| compound | symmetry | system | functional | remark | result | measured |
|---|---|---|---|---|---|---|
| C16H15 | P-1 | - | rVV10 | doubtful | CBM effective mass 1.85 mₑ | - |
| baddeleyite-type TiO2 | P21/c | - | MACE-MPA-0 (machine-learned potential) | - | cell volume per atom 10.0 A^3/atom | volume 8.68 Å³/atom (diffraction) |
| orthorhombic Ba$_2$Ti$_2$O$_5$ | Pmmm, #47 | - | PBEsol | - | electronic density of states near the Fermi level (within about 0.2 eV) 0.371 states/eV per atom; maximum local spin moment 0.230 Bohr magnetons | - |
| trigonal Ga$_5$Sb$_3$N$_7$As | P3m1, #156 | - | r²SCAN+rVV10 | - | electronic density of states near the Fermi level (within about 0.4 eV) 0.297 states/eV per atom | - |
| tetragonal MnSn$_2$ (manganese distannide) | I4/mcm, #140 | -1.2% biaxial strain in the (110) plane | PBEsol | - | magnetic moment 0.68 μB per atom | - |
| Pd8SeS | P-4 | - | SevenNet-l3i5 (machine-learned potential) | - | cell volume per atom 15.8 A^3/atom | - |
| monoclinic FeAsO$_4$ (iron(III) arsenate) | C2, #5 | - | r2SCAN | - | maximum local spin moment 4.008 Bohr magnetons | FeAsO4 (P21/c): ordered moment 4.01 μB (for Fe, 4.2 K, time-of-flight neutron powder diffraction) |
| tetragonal NaNbWO$_6$ | P-42$_1$m, #113 | -0.5% biaxial strain in the (001) plane | HSE06 | - | computed E$_g$ 3.91 eV | - |